{"compound": "n = 2 Ruddlesden–Popper O₇Sr₃Ti₂", "system": "-1.6% biaxial strain in the (001) plane", "method": "LDA", "atomic volume [Å^3/atom]": 12.2, "measured": "unstrained O7Sr3Ti2 (I4/mmm): volume 12.92 Å³/atom (diffraction)"}
{"compound": "orthorhombic Cl₃Cs₂FH₂", "space_group": "Fmm2", "method": "HSE06", "formation energy per atom [eV per atom]": -1.62}